Formula & Symmetry & System & measured & Theory & Remark & Result \\
\hline
titanium rhenium molybdenum sulfide Ti$_2$ReMoS$_8$ & P3m1, no. 156 & - & - & PBE+D3(BJ) & - & energy of formation -0.98 eV per atom \\
tantalum niobium vanadium oxide TaNb$_2$VO$_{10}$ & Pm, no. 6 & - & - & PBE & - & shortest distance from Ta to its first shell of neighbours 1.844 Å; longest distance from Ta to its first shell of neighbours 2.241 Å \\
ScInO3 & R32 & +3% biaxial strain in the (0001) plane, other dimensions held & - & PBE & - & calculated band gap 2.17 eV \\
TaWS$_2$Se$_2$ & P3m1, no. 156 & - & - & revTPSS & - & density of states within about 0.2 eV of the Fermi level 0.424 states/eV per atom \\
MgCd$_5$Se$_3$Te$_3$ & P3m1, no. 156 & - & - & PBEsol & - & elastic Debye temperature 171.0 K \\
wurtzite aluminium antimonide & - & under biaxial strain of +1.5% in the (0001) plane & - & MACE-MPA-0+D3(BJ) (machine-learned potential) & - & energy relative to the unstrained cell 4.505 meV/atom; mean in-plane stress, positive in tension 1.632 GPa \\
indium scandium zinc oxide InScZnO$_4$ & R3m, no. 160 & under uniaxial strain of +1% in the [11$\bar{2}$0] direction & - & LDA & - & mean electron mass 0.26 electron masses \\
gallium aluminum arsenide Ga$_3$AlAs$_4$ & Cm, no. 8 & under biaxial strain of -0.5% in the (001) plane & - & GFN1-xTB (tight binding) & - & volume 23.3 Å³ per atom \\
β-tritin tetranitride & P6$_3$/m, no. 176 & under biaxial strain of +1% in the (0001) plane & unstrained Sn3N4 (γ, spinel, Fd-3m): band gap = 1.55 eV & HSE06 & - & calculated band gap 1.26 eV \\
intermetallic HfRuCoNi & F$\bar{4}$3m, no. 216 & cell parameters taken from TiRuCoNi & - & PBE+rVV10L & - & net moment 0.64 μB per atom \\
hafnium tin oxide Hf$_3$SnO$_8$ & Amm2, no. 38 & - & - & PBEsol & doubtful: it includes the strain energy of another functional's geometry & energy of formation -3.03 eV per atom \\
WZ aluminium arsenide & - & under +3% shear between [0001] and [11$\bar{2}$0] & unstrained AlAs (cubic, F-43m): smallest direct gap = 2.95 eV & HSE06@PBE & - & calculated smallest direct gap 2.460 eV \\
SnSi$_3$O$_8$ & Fmm2, no. 42 & - & - & PBE & - & lattice constant a 5.474 Å; lattice constant b 13.10 Å; lattice constant c 13.74 Å; density 2.231 g/cm³; mean distance to the nearest neighbour 1.650 Å; shortest distance from O to its first shell of neighbours 1.613 Å \\
MnCoAl2 & P4/mmm & +2.4% biaxial strain in the (110) plane & - & MACE-MPA-0 (machine-learned potential) & - & energy relative to the unstrained cell 8.200 meV/atom; mean in-plane stress, positive in tension 4.329 GPa \\
WS2 & - & sheet, +3% uniaxial strain along a shortest lattice vector & - & MACE-MPA-0 (machine-learned potential) & without LO-TO splitting & top optical phonon 413 cm⁻¹ \\
Sn$_3$GeSe$_8$ & P2/m, no. 10 & +2% uniaxial deformation along [100], cell otherwise fixed & - & PBE+D3(BJ) & - & mean distance to the nearest neighbour 2.685 Å; shortest distance from Ge to its first shell of neighbours 2.630 Å; longest distance from Ge to its first shell of neighbours 2.634 Å \\
Mg$_2$HfGeO$_6$ & R3, no. 146 & under biaxial strain of +0.75% in the (0001) plane & - & PBE & - & mean electron mass 0.44 electron masses \\
damiaoite (PtIn$_2$) & - & - & volume = 21.48 Å³/atom (diffraction) & PBEsol & - & volume 21.4 Å³ per atom \\
carbon (C) & Fd$\bar{3}$m, no. 227 & - & a = 3.567 Å (diamond, 298 K, natural specimen, X-ray diffraction), density = 3.52 g/cm³ (diamond, 300 K) & rVV10 & - & lattice constant a 3.584 Å; density 3.465 g/cm³; mean distance to the nearest neighbour 1.552 Å; shortest distance from C to another atom 1.552 Å \\
barium lead chromium oxide Ba$_4$Pb$_3$CrO$_{12}$ & P2/m, no. 10 & - & - & r²SCAN & - & net moment 0.10 μB per atom \\
Ge$_2$SbGaTe$_5$ & P3m1, no. 156 & under biaxial strain of +1% in the (0001) plane & - & vdW-DF-C09 & - & density of states within about 0.2 eV of the Fermi level 0.254 states/eV per atom \\
Zn$_5$S$_4$Se & R3m, no. 160 & - & - & Stillinger-Weber (force field) & - & elastic constant C44 25.39 GPa \\
Ge$_4$Te$_3$Se & - & freestanding sheet & - & HSEsol & - & calculated smallest direct gap 1.301 eV \\
CuSbOSe & R3m, no. 160 & - & - & HSE06 & - & calculated band gap 1.04 eV \\
CsCrP$_2$Se$_7$ & C2, no. 5 & - & - & PBE & - & volume 31.8 Å³ per atom \\
yttrium gallium nitride YGa$_3$N$_4$ & Pm$\bar{3}$m, no. 221 & - & - & r²SCAN & - & shear modulus (Hill average) 119.2 GPa; Young's modulus (Hill average) 295.9 GPa; elastic constant C11 294.7 GPa; elastic constant C12 138.4 GPa; elastic constant C44 158.1 GPa \\
vanadium titanium oxide VTi$_3$O$_8$ & C222, no. 21 & - & - & SevenNet-0 (machine-learned potential) & without LO-TO splitting & top optical phonon 753 cm⁻¹ \\
Si$_2$CGe & P3m1, no. 156 & under biaxial strain of -1% in the (0001) plane & - & LDA & - & density of states within about 0.4 eV of the Fermi level 0.247 states/eV per atom \\
zirconium titanium oxide ZrTi$_3$O$_8$ & C222, no. 21 & (010)-plane biaxial strain: +3%, cell clamped out of plane & - & PET-OMat-S (machine-learned potential) & - & energy relative to the unstrained cell 28.98 meV/atom; mean in-plane stress, positive in tension 11.43 GPa \\
Ti$_4$CN$_3$ & Pm$\bar{3}$m, no. 221 & under uniaxial strain of +1% in the [110] direction & - & PET-OMat-S (machine-learned potential) & - & volume 9.8 Å³ per atom \\
In2SbBi & P21/m & +2.4% biaxial strain in the (001) plane & - & PBEsol & - & volume 29.0 Å³ per atom \\
CuNi7 & Fm-3m & - & - & r²SCAN & - & density of states within about 0.2 eV of the Fermi level 1.103 states/eV per atom; spin polarisation near the Fermi level -75.34 %; shear modulus (Hill average) 96.62 GPa; Young's modulus (Hill average) 251.7 GPa; elastic constant C11 287.2 GPa; elastic constant C12 174.7 GPa \\